compound & space group & case & theory & remark & result & experiment \\
\hline
MgGe2O5 & P-1 & holes & HSE06+SOC & - & Seebeck coefficient at 900 K and a carrier concentration of 1e+18 cm⁻³ 822 μV/K; Seebeck coefficient at 900 K and a carrier concentration of 1e+19 cm⁻³ 623 μV/K; Seebeck coefficient at 900 K and a carrier concentration of 1e+20 cm⁻³ 425 μV/K; Seebeck coefficient at 900 K and a carrier concentration of 1e+21 cm⁻³ 230 μV/K & - \\
Zn$_{6}$VO$_{4}$(PO$_{4}$)$_{3}$ & P1 & hole carriers & HSE06+SOC & The holes are so heavy that they may hop rather than move in bands, which the calculation assumes & Seebeck coefficient at 300 K and a carrier concentration of 1e+18 cm⁻³ 714 μV/K; Seebeck coefficient at 300 K and a carrier concentration of 1e+19 cm⁻³ 516 μV/K; Seebeck coefficient at 300 K and a carrier concentration of 1e+20 cm⁻³ 319 μV/K; Seebeck coefficient at 300 K and a carrier concentration of 1e+21 cm⁻³ 133 μV/K & - \\
Zr$_{3}$Ni$_{4}$Bi$_{2}$Sb$_{2}$ & I$\bar{4}$2m & - & DFT-r2SCAN & without LO-TO splitting & top zone-centre optical mode 236 1/cm & - \\
K$_{2}$SrP$_{4}$O$_{12}$ & I$\bar{4}$ & - & DFT-r2SCAN & - & powder d$_{eff}$ 0.19 pm/V; maximum second-order NLO coefficient d for co-polarized fundamental and SH waves 0.26 pm/V; Miller δ 0.079 pm/V & - \\
ZnCoO$_{3}$ & C2/c & T/K = 300 & r²SCAN+U & - & κ$_{lat}$ 11 W m-1 K-1; k$_{L}$ (no isotope scattering) 11 W m-1 K-1; lattice thermal conductivity at a grain size of 100 nm 5.4 W m-1 K-1; phonon thermal diffusivity 3.6 mm²/s; C$_{V}$ 3.01 MJ/(m³ K); heat-capacity-weighted relative anharmonic linewidth (% of phonon frequency) 1.3 & - \\
Cu$_{3}$NbO$_{4}$ & I$\bar{4}$2m & hole carriers & HSE06+SOC & - & Seebeck coefficient at 600 K and a carrier concentration of 1e+18 cm⁻³ 818 μV/K; Seebeck coefficient at 600 K and a carrier concentration of 1e+19 cm⁻³ 620 μV/K; Seebeck coefficient at 600 K and a carrier concentration of 1e+20 cm⁻³ 422 μV/K; Seebeck coefficient at 600 K and a carrier concentration of 1e+21 cm⁻³ 225 μV/K & - \\
K$_{2}$NaInAs$_{2}$ & Ibam & - & r²SCAN+rVV10 & - & average volume per atom 28.7 Å^3/atom & volume 29.26 Å³/atom (diffraction) \\
CdZnSi2P4 & I-4 & - & DFT-r2SCAN & signs depend on the cell's orientation & r$_{41}$ -2.87 pm/V; r$_{63}$ -2.86 pm/V; r$_{51}$ 0.08 pm/V; r$_{13}$ 0.07 pm/V & - \\
CoTc2O8 & P-3m1 & - & r²SCAN+U+rVV10 & has imaginary modes; without LO-TO splitting & top zone-centre optical mode 979 1/cm & - \\
ScMo & P4/nmm & - & DFT-r2SCAN & - & critical temperature T$_{c}$ (Coulomb pseudopotential μ* = 0.10) 0.00 K; critical temperature T$_{c}$ (Coulomb pseudopotential μ* = 0.16) 0.00 K & - \\
ordered Mg$_{0.25}$Cd$_{0.75}$O & Cmmm & - & DFT-r2SCAN & - & E$_{hull}$ 61 meV per atom; cohesive energy 3.66 eV/atom; mass density 7.24 g/cm3 & - \\
ScSeS & C2/m & - & DFT-r2SCAN & - & average volume per atom 22.7 Å^3/atom & - \\
RbGa$_{3}$(SeO$_{3}$)$_{2}$F$_{6}$ & P6$_{3}$mc & - & DFT-r2SCAN & signs depend on the cell's orientation & piezoelectric constant d15 12.3 pC/N; piezoelectric constant d31 0.8 pC/N; piezoelectric constant d33 2.1 pC/N & - \\
Li$_{3}$BP$_{2}$O$_{8}$ & P$\bar{1}$ & hole carriers & r²SCAN+SOC & The holes are so heavy that they may hop rather than move in bands, which the calculation assumes & Seebeck coefficient at 600 K and a carrier concentration of 1e+18 cm⁻³ 801 μV/K; Seebeck coefficient at 600 K and a carrier concentration of 1e+19 cm⁻³ 603 μV/K; Seebeck coefficient at 600 K and a carrier concentration of 1e+20 cm⁻³ 404 μV/K; Seebeck coefficient at 600 K and a carrier concentration of 1e+21 cm⁻³ 206 μV/K & - \\
Cu$_{2}$NiO$_{4}$ & I4$_{1}$/a & - & r²SCAN+U & - & Δa/a (%) per 1% ΔV/V 0.34; percent c-axis strain at 1% volumetric strain 0.32 & - \\
ScNbIr2Sb2 & Pmn21 & - & DFT-r2SCAN & - & average LO phonon energy 28 meV & - \\
Ba3HfV2O9 & C2 & at 300 K & r²SCAN+U & - & κ$_{L}$,a 5.0 W m-1 K-1; lattice thermal conductivity along [010] 5.1 W m-1 K-1; c-axis phonon thermal conductivity k$_{ph}$ 5.0 W m-1 K-1 & - \\
monazite LaPO$_{4}$ & - & T/K = 300 & DFT-r2SCAN & - & κ$_{L}$,a 4.3 W m-1 K-1; lattice thermal conductivity along [010] 3.2 W m-1 K-1; c-axis phonon thermal conductivity k$_{ph}$ 3.7 W m-1 K-1 & thermal conductivity 3.61 W/(m K) (polycrystal, 298 K, from thermal diffusivity) \\
Bi$_{3}$Se$_{4}$ & R$\bar{3}$m & - & PBEsol+SOC & - & energy below which phonons contribute half of the electrical resistivity at 77 K 11 meV & - \\
PtF$_{4}$ & Fdd2 & - & r²SCAN+SOC & The undoped crystal's own electrons and holes change the coefficient by 10 μV/K or more up to 10¹⁸ per cm³ at 900 K, and the second set's often at heavier doping and lower temperature too. Those values hang on the gap, and on giving electrons and holes the same relaxation time. r2SCAN usually makes a gap too narrow. HSE06 gives these bands a gap of 3.33 eV; The holes are so heavy that they may hop rather than move in bands, which the calculation assumes & intrinsic a-axis conductivity per unit relaxation time (σ$_{a}$/τ) at T = 900 K 0.00033 ×10¹⁸ per Ω m s; ratio of b-axis electrical conductivity to relaxation time at 900 K without doping 0.00040 ×10¹⁸ per Ω m s; intrinsic c-axis conductivity per unit relaxation time (σ$_{c}$/τ) at T = 900 K 0.00021 ×10¹⁸ per Ω m s & - \\
ordered Mg$_{0.5}$Cd$_{0.5}$Se & P$\bar{4}$m2 & - & DFT-r2SCAN & - & hole polaron binding energy (Fröhlich model) 40 meV; Fröhlich polaron binding energy E$_{p}$ (electron) 18 meV & - \\
Sr$_{5}$As$_{4}$ & Cmce & free carriers (electrons) & HSE06+SOC & - & maximum power factor divided by relaxation time at 300 K 31 ×10¹⁰ W/(m K² s); maximum power factor divided by relaxation time at 600 K 52 ×10¹⁰ W/(m K² s); maximum power factor divided by relaxation time at 900 K 62 ×10¹⁰ W/(m K² s) & - \\
SrV$_{2}$O$_{6}$ & C222 & hole carriers & HSE06+SOC & The holes are so heavy that they may hop rather than move in bands, which the calculation assumes & Seebeck coefficient at 300 K and a carrier concentration of 1e+18 cm⁻³ 671 μV/K; Seebeck coefficient at 300 K and a carrier concentration of 1e+19 cm⁻³ 473 μV/K; Seebeck coefficient at 300 K and a carrier concentration of 1e+20 cm⁻³ 280 μV/K; Seebeck coefficient at 300 K and a carrier concentration of 1e+21 cm⁻³ 116 μV/K & - \\
ScIn2VO6 & R3 & - & r²SCAN+U & - & max. phonon frequency 664 1/cm; maximum longitudinal phonon frequency at the Gamma point 654 1/cm; arithmetic mean of the phonon frequencies 341 1/cm; Debye temperature from the mean phonon frequency 654 K; widest gap in the phonon density of states 35 1/cm; zero-point vibrational energy (ZPVE) 63.4 meV per atom & - \\